Calculated properties

According to MS-PBEl, rhombohedral BiIrF6 (space group R-3) has a calculated bandgap of 1.83 eV. At the r2SCAN meta-GGA level, tetragonal Co4Cu (space group I4/m) shows a density of 9.104 g/cm³, a mean nearest-neighbour distance of 2.453 Å, an a of 5.534 Å, a unit cell dimension c of 3.564 Å and a mean distance d_avg of the 12 nearest atoms from the Co site of 2.489 Å. At the DFT (PBEsol) level, tetragonal LiAlO2 (space group I-42d) shows an E_form of -2.75 eV atom⁻¹. Experiment gives LiAlO2 (P41212) a formation enthalpy of -1190 kJ/mol (298 K, Kubaschewski's thermochemical tables). According to sX-LDA, C4H4Cl2 (space group P-1) (at 1.5 GPa) has a calculated bandgap of 2.98 eV.